Cs2KVI6 in Fm-3m, No. 225; MS2 (remark: doubtful: it includes the strain energy of another functional's geometry); formation enthalpy: -1.29 eV/atom
LiYbSn in P-6m2, No. 187, lattice parameters set to LiYbPb values; SCAN; DOS within ~0.2 eV of E_F: 0.426 states/eV per atom
LuSb2O4Cl in P4/mmm; r2SCAN; V/N: 15.3 Å³/atom
Ba2PtCu in P21/m, No. 11; PET-OMAD-S (machine-learned potential); lowest ω_opt(Γ) (< 0 if imaginary): 37.60 cm⁻¹
ε-indium monoselenide; evGW0@r²SCAN; computed E_g: 1.46 eV [expt.: band gap = 1.31 eV (4 K, near-band-edge photoluminescence peak)]
CTe2 in Pbcn, -0.8% biaxial strain in the (001) plane; GW (G0W0@r²SCAN); computed min. direct gap: 2.271 eV
Au4Hf2Se5S in Pm; PBEsol (remark: doubtful); 589 nm extinction coefficient: 1.886
Y3ScAl4O12 in Pm, No. 6; HSE06; computed E_g: 6.60 eV